Simulation summary

Q: What does r2SCAN+D4 give for alpha-GaGeTe?
A: The volume is 27.8 Å³/atom.

Q: What does DFT (r2SCAN) give for NaICl4 [P4/mbm]?
A: The volume is 28.9 Å³/atom.

Task: estimate the DFT (r2SCAN) result for Zr4IrCu [No. 97].
Answer: volume 19.5 Å³/atom

Task: estimate the r2SCAN+rVV10 result for Cs2Hg2BiSb [Imm2].
Answer: volume 40.7 Å³/atom

Q: What does DFT (r2SCAN) give for CsLuS2 [No. 166]?
A: The volume is 27.8 Å³/atom.

Q: What does r2SCAN+D4 give for Bi3CdO5I [No. 4]?
A: The volume is 19.8 Å³/atom.

Task: estimate the DFT (r2SCAN) result for Ca3ErGa2 [No. 11].
Answer: volume 27.7 Å³/atom

Task: estimate the DFT (r2SCAN) result for NiPdTe [No. 62].
Answer: volume 16.6 Å³/atom

Task: estimate the r2SCAN+rVV10 result for Nb2PTe2 [R-3m].
Answer: volume 23.0 Å³/atom

Task: estimate the DFT (r2SCAN) result for La3Ge6N11 [P4bm].
Answer: volume 14.2 Å³/atom

When Hg2GeSe4 (I-4) is measured, the volume is 25.87 Å³/atom (150 K, diffraction).
Q: What does r2SCAN+rVV10 give for Hg2GeSe4 [No. 7]?
A: The volume is 26.5 Å³/atom.

Task: estimate the r2SCAN+rVV10 result for LuYTe3 [No. 148].
Answer: volume 34.3 Å³/atom

Task: estimate the r2SCAN+rVV10 result for Li2BiI2 [No. 164].
Answer: volume 33.3 Å³/atom

Q: What does r2SCAN+D4 give for GaF [No. 129]?
A: The volume is 15.4 Å³/atom.

Task: estimate the r2SCAN+D4 result for ordered GeI0.5Cl3.5 [No. 8].
Answer: volume 32.4 Å³/atom

Q: What does DFT (r2SCAN) give for K4Cd6As5 [No. 139]?
A: The volume is 27.4 Å³/atom.

Q: What does r2SCAN+rVV10 give for NH4Na2I3 [No. 8]?
A: The volume is 22.5 Å³/atom.

Experiment gives ScN (Fm-3m) a volume of 11.39 Å³/atom (diffraction).
Task: estimate the hybrid DFT (HSE06) result for rock-salt ScN.
Answer: volume 11.3 Å³/atom

Q: What does DFT (r2SCAN) give for LiCdBi [F-43m]?
A: The volume is 26.9 Å³/atom.

Q: What does DFT (r2SCAN) give for Ti6NiSbH [No. 25]?
A: The volume is 14.7 Å³/atom.

Task: estimate the DFT (r2SCAN) result for Hg26Pb15Se11 [No. 123].
Answer: volume 27.7 Å³/atom

Q: What does DFT (r2SCAN) give for CaPd2Cd2 [I4/mmm]?
A: The volume is 21.6 Å³/atom.

As measured, YF3 (Pnma) has a volume of 11.96 Å³/atom (diffraction).
Q: What does DFT (r2SCAN) give for YF3 [Cmcm]?
A: The volume is 12.0 Å³/atom.

Task: estimate the HSE06+D3 result for HgSbS2Br [No. 12].
Answer: volume 24.1 Å³/atom